C6H6N2O2Te (space group P-1), at p = 0.5 GPa; HSE06+D3(BJ); CBM effective mass 2.09 m0
C10H4N2S2 (space group P-1), at p = 2 GPa; HSE06+D3(BJ); average volume per atom 11 Å³ per atom; vs measured: C10H4N2S2 (P-1) at ambient pressure: volume = 12.78 Å³/atom (173 K, diffraction)